Calculated properties

When NaCl-type SnAs is calculated with DFT-PBEsol, the D(E) averaged from about 0.2 eV below to about 0.2 eV above EF is 0.311 states/eV per atom, the Fermi-surface average of vF is 15.12 10⁵ m/s, the orientationally averaged unscreened plasma frequency is 8.912 eV and the (ρλ)_avg over directions is 9.255 10⁻¹⁶ Ω m².
When Zn5Co5CdCa (P3m1) is calculated with MACE-MPA-0 (machine-learned potential), the elastic stiffness coefficient c44 is 37.50 GPa.
When AlCo2W (Fm-3m) (spins ferromagnetic) is calculated with DFT-PBE, the computed energy gap is 0.00 eV.
When In2TaVO8 (Amm2) (-2.4% uniaxial strain along [010]) is calculated with DFT-PBE, the computed energy gap is 3.19 eV.
When PtW (P4/mmm) (-4.5% uniaxial strain along [110]) is calculated with optB88-vdW, the computed energy gap is 0.00 eV.
We ran DFT-PBEsol on ordered Sc0.75In0.25N (R-3m) and found that its elastic stiffness coefficient c33 is 398.8 GPa and its elastic stiffness coefficient c44 is 113.3 GPa.
We ran DFT-PBEsol on ordered Ta0.5Nb0.5Si0.75Ge0.25 (Pm) (+1.5% biaxial strain in the (001) plane) and found that its lattice parameter a is 4.993 angstrom, its b lattice parameter is 3.277 angstrom, its lattice parameter c is 7.864 angstrom, its mass density is 9.094 g/cm3, its nearest-neighbor distance averaged over all atoms is 2.637 angstrom and its shortest Ta–neighbor distance in the first coordination shell is 2.621 angstrom.
When Al2BiLaO6 (I-42m) (on the lattice of LaYAl2O6) is calculated with DFT-PBEsol, the nearest-neighbor distance averaged over all atoms is 1.997 angstrom and the average Bi-site bond length (8 nearest neighbors) is 2.534 angstrom.
When Zn2SeTe (R3m) (+1.5% biaxial strain in the (0001) plane) is calculated with DFT-PBEsol, the average volume per atom is 25.7 Å³ per atom.
We ran MACE-MPA-0 (machine-learned potential) on NbTa2CN2 (Pm) (+0.75% uniaxial strain along [010]) and found that its energy relative to the unstrained structure is 0.835 meV per atom and its axial stress under uniaxial loading (tensile positive) is 3.135 GPa.
When VZrSe2Te2 (Pm) is calculated with DFT (LDA) (remark: doubtful: it includes the strain energy of another functional's geometry), the formation energy is -0.80 eV atom⁻¹.
We ran DFT-PBEsol on Ag2S (Fm-3m) (remark: doubtful) and found that its elastic stiffness coefficient c11 is 89.13 GPa, its elastic stiffness coefficient c12 is 79.00 GPa, its isotropic Poisson ratio (VRH) is 0.443 and its polycrystalline longitudinal elastic wave velocity vl is 3.617 km s⁻¹.
When 2H-ZnS is calculated with DFT-PBEsol, the elastic stiffness coefficient c33 is 149.1 GPa and the elastic stiffness coefficient c44 is 28.22 GPa. Measurements on it find a C33 of 140 GPa (single crystal, ultrasonic) and a C44 of 28.6 GPa.
We ran PET-OMAD-S (machine-learned potential) on VTi3C2N2 (R-3m) (-1.6% uniaxial strain along [0001]) and found that its average volume per atom is 9.2 Å³ per atom.
We ran DFT-PBE on ordered Si0.5Ge0.3Sn0.2 (R3m) (-0.75% biaxial strain in the (0001) plane) and found that its lattice parameter a is 4.050 angstrom, its lattice parameter c is 50.55 angstrom, its mass density is 4.133 g/cm3, its nearest-neighbor distance averaged over all atoms is 2.453 angstrom, its shortest Sn–neighbor distance in the first coordination shell is 2.573 angstrom and its longest Sn bond length in the first coordination shell is 2.622 angstrom.
When marcasite-type FeSe2 (Pnnm) is calculated with DFT (LDA), the Debye temperature from elastic constants is 498.8 K. Experiment gives FeSe2 (Pnnm) a Debye temperature of 366 K (calorimetric, near 0 K, from T^3 law).